Computed values

* Na3Li3Sb2 (space group P3m1): DFT-PBE lowest optical phonon at the zone centre (negative if imaginary) 42.34 cm⁻¹
* chalcopyrite ZnSiAs2: DFT-PBEsol calculated band gap 1.0 eV [experimental value: band gap = 1.7 eV (chalcopyrite, 298 K)]
* millerite (NiS) (space group R3m): RPBE (remark: doubtful: it includes the strain energy of another functional's geometry) energy relative to the P-3m1 structure -84.84 meV/atom
* wurtzite GaP (space group P63mc, hexagonal): PET-OMat-S (machine-learned potential) (remark: without LO-TO splitting) highest zone-center phonon frequency 349 cm⁻¹ [experimental value: GaP (zinc blende, F-43m): highest zone-centre phonon = 367 cm⁻¹ (Raman spectroscopy)]
* Ge3Si5 (space group Pmm2), +1.5% biaxial strain in the (001) plane: SevenNet-0 (machine-learned potential) lowest optical phonon at the zone centre (negative if imaginary) 95.37 cm⁻¹
* Nb3TaC4 (space group R-3m, rhombohedral), on the lattice of TaNb3N4: DFT-r2SCAN mean distance to the nearest neighbour 2.200 Å, mean distance from the C site to its 6 nearest neighbours 2.205 Å
* In3AlGa4Sb8 (space group R3m, rhombohedral): DFT-PBE formation energy -0.1 eV per atom
* AlIn2Cu3O6 (space group C2/m, monoclinic): DFT-PBEsol lattice constant a 14.88 Å, lattice constant b 3.127 Å, lattice constant c 6.751 Å, density 6.073 g/cm³, mean distance to the nearest neighbour 1.904 Å, β of the conventional cell 109.0 °
* TiSi (space group Cmmm), +2% biaxial strain in the (100) plane: vdW-DF2 calculated band gap 0.0 eV [experimental value: unstrained TiSi (Pnma): band gap = 0 eV (metallic, no gap)]
* Mo5W (space group P2/m, monoclinic), -0.5% uniaxial strain along [100]: DFT-PBEsol (remark: doubtful) energy relative to the unstrained cell 0.369 meV/atom
* alpha-PbCsBr3: revPBE+SOC hole mass (harmonic mean over directions) 0.167 m_e [experimental value: PbCsBr3 (Pnma): hole mass = 0.26 m_e (angle-resolved photoelectron spectroscopy)]
* Cd2AsCl (space group P3m1): r2SCAN+D3(BJ) volume 29 Å³ per atom